First-principles data

## tetragonal calcium titanium oxide, [110] axis strained uniaxially by +1.5%
hybrid DFT (HSE06) results
lattice constant a: 5.393 Å
lattice constant c: 7.714 Å
density: 4.026 g/cm³
mean distance to the nearest neighbour: 2.039 Å
shortest distance from Ca to its first shell of neighbours: 2.435 Å
longest distance from Ca to its first shell of neighbours: 2.696 Å
measured: unstrained CaTiO3 (I4/mcm): a = 5.498, c = 7.783 Å (298 K, diffraction); unstrained CaTiO3 (perovskite, Pnma): density = 4 g/cm³ (specific gravity)

## Ge2Y (I4/mmm, tetragonal)
DFT (r2SCAN) results
density of states within about 0.2 eV of the Fermi level: 0.624 states/eV per atom
mean Fermi velocity: 5.293 10⁵ m/s
energy relative to the AlB2 type structure: 157.9 meV/atom

## Mo2S2Se2Te2W (P3m1, trigonal), under biaxial strain of -1% in the (0001) plane
r2SCAN+D3(BJ) results
energy relative to the unstrained cell: 3.067 meV/atom
mean in-plane stress, positive in tension: -2.308 GPa

## In2CuSn (Fm-3m), at 4 GPa
OFR2 results
density of states within about 0.2 eV of the Fermi level: 0.517 states/eV per atom